DFT results

## Cu3BiTe4 in I4/mmm, #139
HSE results
formation enthalpy: 0.1 eV atom⁻¹

## CdMgO2 in P63/mmc
PBEsol+U results
average volume per atom: 16 Å³ per atom

## ZnIn3PTe4 in P1, #1
GGA-PBEsol results
formation enthalpy: -0.3 eV atom⁻¹

## Ca2Mg3Pd2 in C2/m, #12, -1% (001) biaxial strain
PET-OMat-S (machine-learned potential) results
strain energy Es: 0.836 meV/atom
mean in-plane stress (negative in compression): -0.597 GPa

## Ti3Ta2Zn in Cmmm, #65
LDA (VWN) results
theoretical bandgap: 0.0 eV

## Hg2Zn2Se3Te in Cm
r²SCAN results
unit-cell edge length a: 14.17 Å
b-axis lattice constant: 4.264 Å
cell length c: 7.371 Å
crystal density: 6.791 g/cm3
average nearest-neighbour interatomic distance: 2.526 Å
angle β between the conventional lattice vectors a and c: 100.1 deg

## tetragonal perovskite barium metaplumbate
LDA (VWN) results
remark: doubtful: the gap is so narrow that the bands may be crossed or inverted
theoretical minimum direct energy gap: 0.064 eV

## PbSi4C in Imm2, #44
optB88-vdW results
average volume per atom: 20 Å³ per atom

## Pb3Sn2Se2Te3 in R3m, #160
GGA-PBEsol results
remark: doubtful: the gap is so narrow that the bands may be crossed or inverted
theoretical bandgap: 0.1 eV

## Mn2Fe2PdNi in P2/m
GGA-PBEsol results
remark: doubtful; without LO-TO splitting
highest Γ-point phonon frequency: 316 cm⁻¹

## Ti2Pt3Ga in P4/mmm, #123
HSE results
remark: doubtful
average DOS within approximately ±0.2 eV of the Fermi level: 0.668 states/eV per atom

## zirconium germanate in Cmmm, #65, +1.5% (001) biaxial strain
HSE results
average volume per atom: 11 Å³ per atom
expt.: unstrained ZrGeO4 (I41/a): volume = 10.41 Å³/atom (diffraction)

## AuIn2 in Fm-3m, -0.8% uniaxial strain along [111]
HSE results
lowest q = 0 optical phonon frequency ν_opt (minus sign if imaginary): 113.3 cm⁻¹

## hexagonal cadmium telluride, ε_[0001] = -0.5%, uniaxial
GGA-PBEsol results
remark: without LO-TO splitting
highest Γ-point phonon frequency: 146 cm⁻¹
expt.: unstrained CdTe (F-43m): highest zone-centre phonon = 141 cm⁻¹ (Raman scattering)

## K2PdClBr3 in Amm2, #38
r²SCAN+SOC results
average volume per atom: 33 Å³ per atom

## ordered Sc0.6In0.4N in R-3m, #166
r²SCAN results
lowest q = 0 optical phonon frequency ν_opt (minus sign if imaginary): 85.71 cm⁻¹
phonon thermal conductivity perpendicular to the c-axis at 300 K: 13.02 W/m·K